Calculated properties

r²SCAN run on BaLiSb (P6̄2m, No. 189) finished: formation energy = -1.08 eV per atom
r²SCAN run on As₂Ba₂Cd (Pmmn, No. 59) finished: formation energy = -1.13 eV per atom
r²SCAN run on GeMg₂Pt₂Si (P2₁/m, No. 11) finished: formation energy = -0.71 eV per atom
r²SCAN run on CuLaSe₂ (P2₁/c, No. 14) finished: formation energy = -1.54 eV per atom
r²SCAN run on MgO₄Te (I4₁md, No. 109) finished: formation energy = -1.73 eV per atom
r²SCAN run on O₆SiSr₂Ti (Fm3̄m, No. 225) finished: formation energy = -3.28 eV per atom
r2SCAN+rVV10 run on PdPoY (F4̄3m, No. 216) finished: formation energy = -0.85 eV per atom
r2SCAN+rVV10 run on CsO₃Sb (R3̄, No. 148) finished: formation energy = -1.76 eV per atom
r²SCAN run on BaIr₂Pa (Pmmn, No. 59) finished: formation energy = -0.64 eV per atom
GGA-PBE run on InNbS2 (P-6m2) finished: formation energy = -0.91 eV per atom
r²SCAN run on BaCuFTe (P4/nmm, No. 129) finished: formation energy = -2.14 eV per atom
r²SCAN run on Fe2AlB2 (Cmmm) finished: formation energy = -0.31 eV per atom
r2SCAN+rVV10 run on Ga₂Mg₃S₆ (R3, No. 146) finished: formation energy = -1.24 eV per atom
r²SCAN run on F₄InNa (I4₁/amd, No. 141) finished: formation energy = -2.90 eV per atom
HSE run on Ba₃Mg₂O₁₂SrTe₂ (R3m, No. 160) finished: formation energy = -2.33 eV per atom
r²SCAN run on PbSnO3 (Fd-3m) finished: formation energy = -1.46 eV per atom
r²SCAN run on BrNTh (P4/nmm, No. 129) finished: formation energy = -2.24 eV per atom
r2SCAN+rVV10 run on perovskite BaZrS3 (Pnma) finished: formation energy = -2.16 eV per atom
r²SCAN run on CaDyNi4 (F-43m) finished: formation energy = -0.27 eV per atom
r²SCAN run on IrNi₂Pt₂ (I4mm, No. 107) finished: formation energy = -0.04 eV per atom
r²SCAN run on Cu₂NaSi (P6₃/mmc, No. 194) finished: formation energy = -0.06 eV per atom
GGA-PBE run on Cu₄IrZn (Cmmm, No. 65) finished: formation energy = -0.02 eV per atom
r2SCAN+rVV10 run on YAuTe2 (R-3m) finished: formation energy = -0.90 eV per atom
r2SCAN+rVV10 run on OsSb₂ (Pnnm, No. 58) finished: formation energy = -0.06 eV per atom [measured: formation enthalpy -22.2 kJ/mol, or -0.0767 eV/atom (powder, high-temperature direct synthesis calorimetry)]